First-principles data

1. ruthenium silver sulfide (Ru3AgS3) (space group P63/m): DFT (PBE) calculated bandgap energy 0.0 eV
2. rubidium gadolinium molybdenum oxide (Rb5GdMo4O16) (space group P2/m): PBE+U magnetic moment per atom 0.3 μB per atom
3. Mo (space group Im-3m): DFT (PBEsol) V/N 15 Å³ per atom; vs experiment: volume 15.58 Å³/atom (diffraction)
4. lanthanum copper aluminum oxide (La4CuAlO8) (space group C2/m), -1.2% (010) biaxial strain: DFT (PBEsol) maximum first-shell bond length around aluminum 1.827 Å, strain perpendicular to the (010) plane 1.112 %
5. Si7C (space group P-43m): DFT (PBEsol) volumetric mass density 2.519 g cm⁻³, nearest-neighbor distance averaged over all atoms 2.122 Å, cell parameter a 5.161 Å, first-shell ⟨d⟩ at the Si site 2.243 Å
6. Li2SbNbO6 (space group R-3), +2% uniaxial strain along [11-20]: DFT (r2SCAN) (remark: doubtful: it includes the strain energy of another functional's geometry) total energy per atom referenced to zero strain 3.222 meV atom⁻¹
7. TiLuSeO6 (space group P312), at 4 gigapascals: DFT (PBE) V/N 11 Å³ per atom
8. S (space group P3121), +2.25% biaxial strain parallel to (0001), zero out-of-plane strain: PET-OMAD-S+D3(BJ) (machine-learned potential) (remark: doubtful: it relaxed to a cell whose proportions differ from the given one's by over 8%) total energy per atom referenced to zero strain 2.016 meV atom⁻¹, mean in-plane stress (negative in compression) 0.520 GPa
9. hcp Hf (space group P63/mmc): DFT (PBE) density of states N(E) averaged over approximately EF ± 0.2 eV 0.797 states/eV per atom, G_VRH 55.46 GPa, E_Hill 142.2 GPa, elastic tensor component C11 180.1 GPa, elastic tensor component C12 73.62 GPa, elastic tensor component C13 68.43 GPa; vs experiment: shear modulus 56 GPa (hcp), Young's modulus 141 GPa (293 K), C11 181.1 GPa (hexagonal, single crystal, 293 K), C12 77.2 GPa (hcp, single crystal, 298 K, contains 4.1 mass% Zr), C13 66 GPa
10. ordered Sr0.5Ca0.5TiO3 (space group I-42m), sheared by +1.5% between the [100] and [001] axes: DFT (PBEsol) average electron effective mass 0.77 m0
11. ordered Cd0.2Hg0.2Zn0.6S (space group R3m): DFT (r2SCAN) average electron effective mass 0.16 m0
12. tantalum niobium selenide (TaNbSe5) (space group Amm2): DFT (PBEsol) density of states N(E) averaged over approximately EF ± 0.2 eV 0.581 states/eV per atom
13. 2H-WSe2 (space group P63/mmc): GW (G0W0 from PBE) calculated bandgap energy 1.2 eV; vs experiment: band gap 1.2 eV (layer-type)
14. tin lead germanide (SnPbGe2) (space group Cm): PET-OMat-S (machine-learned potential) V/N 32 Å³ per atom
15. La2ZnHfO6 (space group Fm-3m), on the lattice of La2ZnTiO6: DFT (PBEsol) nearest-neighbor distance averaged over all atoms 2.105 Å, average Hf-site bond length (6 nearest neighbors) 1.975 Å
16. B2NP (space group R3m), +2% (0001) biaxial strain: DFT (r2SCAN) total energy per atom referenced to zero strain 11.08 meV atom⁻¹, mean in-plane stress (negative in compression) 9.968 GPa
17. ordered Zr0.5Ti0.5O2 (space group I-4m2), -2% (001) biaxial strain: MACE-MPA-0+D3(BJ) (machine-learned potential) (remark: without LO-TO splitting) highest phonon wavenumber at q = 0 (without LO–TO splitting) 663 cm^-1; vs experiment: unstrained Zr0.5Ti0.5O2 (zirconium titanate, Zr/Ti disordered, Pbcn): highest zone-centre phonon 790 cm⁻¹ (powder, Raman spectroscopy)
18. NbAlPbLaO6 (space group F-43m), -1.5% (001) biaxial strain: DFT (r2SCAN) density of states N(E) averaged over approximately EF ± 0.2 eV 0.509 states/eV per atom, total energy per atom referenced to zero strain 4.973 meV atom⁻¹, mean in-plane stress (negative in compression) -4.667 GPa
19. MoNbN2 (space group P3m1), at 10 GPa: BLYP V/N 13 Å³ per atom
20. WVMo2O8 (space group Pmmm): SevenNet-0 (machine-learned potential) (remark: doubtful: it relaxed to a cell whose proportions differ from the given one's by over 8%; without LO-TO splitting) highest phonon wavenumber at q = 0 (without LO–TO splitting) 751 cm^-1
21. Pb2TiSnO6 (space group I4/m): DFT (PBEsol) calculated bandgap energy 2.3 eV
22. ordered Si0.5Ge2.5N4 (space group Pm), +0.8% (001) biaxial strain: DFT (r2SCAN) maximum first-shell bond length around silicon 1.789 Å, strain perpendicular to the (001) plane -0.644 %
23. niobium tungsten molybdenum sulfide (NbWMoS6) (space group Cm), -1.5% (010) biaxial strain: DFT-LDA calculated bandgap energy 0.0 eV
24. iron cobalt boride (FeCoB) (space group Ima2), +1.5% (001) biaxial strain: MACE-MPA-0 (machine-learned potential) total energy per atom referenced to zero strain 5.782 meV atom⁻¹, mean in-plane stress (negative in compression) 6.875 GPa